DFT results

Task: estimate the DFT (r2SCAN) result for orthorhombic In2 Mg1 O5 Sr1 (Pbam, No. 55).
Answer: ΔEf -2.32 eV atom⁻¹

Task: estimate the DFT (r2SCAN) result for orthorhombic Bi1 Cl8 Sb1 (Pnma, No. 62).
Answer: ΔEf -0.95 eV atom⁻¹

Task: estimate the r2SCAN+U result for orthorhombic F2 O4 Ru2 V1 (Pnnm, No. 58) (remark: the magnetic order is undecided).
Answer: max. atomic moment 2.27 μ_B, saturation magnetisation μ_0M_s 0.00 T, magnitude of the spin polarization at the Fermi level 0.00 % and energetic preference for ferromagnetism over the lowest-lying alternative ordering -2 meV per magnetic atom

Task: estimate the DFT (r2SCAN) result for orthorhombic B10 C2 Ti7 (Immm, No. 71).
Answer: bulk modulus K 264 GPa

Q: What does DFT (r2SCAN) give for orthorhombic Be2 N2 O1 Si1 (Cmc21, No. 36)?
A: The mean atomic volume is 8.0 Å³ per atom.

Q: What does r2SCAN+rVV10 give for triclinic As1 Ge1 Sb1 Se5 (P-1, No. 2)?
A: The net magnetization is 0.00 μ_B/atom.

Task: estimate the r2SCAN+rVV10 result for CuAu2TiSe4 (Pm).
Answer: mean atomic volume 21.7 Å³ per atom

Q: What does r2SCAN+rVV10 give for orthorhombic Ge1 S3 Se1 (Pbcm, No. 57)?
A: The mean atomic volume is 26.4 Å³ per atom.

Task: estimate the r2SCAN+U result for Er6Mn5O18 (P21/c).
Answer: bulk modulus K 174 GPa

Q: What does DFT (r2SCAN) give for cubic Cr1 Fe2 N1 Ti3 (Fd-3m, No. 227)?
A: The bulk modulus K is 190 GPa.

Q: What does DFT (r2SCAN) give for orthorhombic Fe1 Hf1 Mn1 N3 (Pmm2, No. 25) (remark: the magnetic order is undecided)?
A: The net magnetization is 0.38 μ_B/atom.

Q: What does DFT (r2SCAN) give for monoclinic Ge3 N4 Zn3 (Pc, No. 7)?
A: The ΔEf is -0.20 eV atom⁻¹.

Q: What does DFT (r2SCAN) give for the (211) surface plane of tetragonal O4 Ru1 W1 (P-421m, No. 113) (remark: may be polar)?
A: The surface energy per unit area is 1.43 J/m^2.

Task: estimate the r2SCAN+U result for tetragonal Ca1 Fe2 O11 Re2 Sr3 (P4/mmm, No. 123).
Answer: mean atomic volume 12.4 Å³ per atom

Q: What does DFT (r2SCAN) give for hexagonal Na1 P1 Ra1 (P63/mmc, No. 194)?
A: The mean atomic volume is 30.7 Å³ per atom.

Task: estimate the r2SCAN+rVV10 result for triclinic Ga2 O7 Ru1 (P1, No. 1).
Answer: ΔEf -1.41 eV atom⁻¹

Task: estimate the DFT (r2SCAN) result for rhombohedral C1 Ca1 F1 Sc1 (R3m, No. 160).
Answer: crystallographic density Dx 2.90 g cm⁻³, E_compound − E_competing phases 295 meV atom⁻¹, E_coh per atom 5.26 eV atom⁻¹ and N(EF) 0.08 per eV per atom

Q: What does DFT (r2SCAN) give for triclinic ordered W0.5Mo0.5N2 (P1, No. 1)?
A: The max. atomic moment is 0.88 μ_B, the saturation magnetisation μ_0M_s is 0.00 T and the magnitude of the spin polarization at the Fermi level is 6 %.

Task: estimate the DFT (r2SCAN) result for tetragonal Al1 La2 N5 W1 (P4/nmm, No. 129).
Answer: crystallographic density Dx 6.96 g cm⁻³, E_compound − E_competing phases 309 meV atom⁻¹ and E_coh per atom 5.97 eV atom⁻¹

Task: estimate the optB86b-vdW result for trigonal Bi1 In1 Te1 (P-3m1, No. 164).
Answer: ΔEf -0.16 eV atom⁻¹

Q: What does DFT (r2SCAN) give for KNaTiF6 (P212121)?
A: The crystallographic density Dx is 2.72 g cm⁻³, the E_compound − E_competing phases is 17 meV atom⁻¹ and the E_coh per atom is 4.80 eV atom⁻¹.

Task: estimate the r2SCAN+U result for tetragonal Cr2 Ge1 O6 (P42/mnm, No. 136).
Answer: net magnetization 0.44 μ_B/atom

Q: What does DFT (r2SCAN) give for trigonal Au2 O4 Sr3 (P-3m1, No. 164)?
A: The ΔEf is -1.96 eV atom⁻¹.

Q: What does r2SCAN+rVV10 give for monoclinic Nb1 O3 Sn1 (P21/c, No. 14)?
A: The ΔEf is -2.33 eV atom⁻¹.

Q: What does PBEsol+DMFT at 600 K, paramagnetic give for orthorhombic Li2 Nb1 O3 (Immm, No. 71)?
A: The mass enhancement m*/m from DFT+DMFT is 1.17, the γ per formula unit (DMFT) is 3.9 mJ/(mol K²), the DMFT instantaneous local magnetic moment is 1.45 μ_B, the long-time local moment from DMFT is 0.11 μ_B and the energy gap from paramagnetic DMFT is 0.0 eV.

Q: What does DFT (r2SCAN) give for cubic Cd1 Pb1 Sr2 (Fm-3m, No. 225) (species: N2, one step: N2)?
A: The energy released on N2 uptake is 2.34 eV per molecule and the relative mass taken up as N2 in the first step is 1.0 %.

Q: What does DFT (r2SCAN) give for rhombohedral Hf1 Mg1 Zn2 (R3m, No. 160)?
A: The mean atomic volume is 17.5 Å³ per atom.

Q: What does DFT (r2SCAN) give for the (120) surface plane of orthorhombic divanadium phosphide (Amm2, No. 38)?
A: The surface energy per unit area is 2.31 J/m^2.

Q: What does DFT (r2SCAN) give for Ti2SiO6 (Pnma)?
A: The ΔEf is -3.15 eV atom⁻¹.

Task: estimate the DFT (r2SCAN) result for tetragonal Fe2 Ge1 Mn1 (P4/mmm, No. 123).
Answer: max. atomic moment 2.84 μ_B, saturation magnetisation μ_0M_s 1.76 T, magnitude of the spin polarization at the Fermi level 24 % and energetic preference for ferromagnetism over the lowest-lying alternative ordering 45 meV per magnetic atom
Experimentally, Fe2 Ge1 Mn1 (alloy, P63/mmc) has a saturation moment per atom of 1.375 μB (saturation magnetization).

Task: estimate the hybrid DFT (HSE06) result for orthorhombic La1 Nb1 S3 (Pnma, No. 62).
Answer: calculated direct band gap 0.51 eV

Task: estimate the r2SCAN+rVV10 result for monoclinic Al1 Ni1 S4 Sc1 (Cc, No. 9).
Answer: net magnetization 0.00 μ_B/atom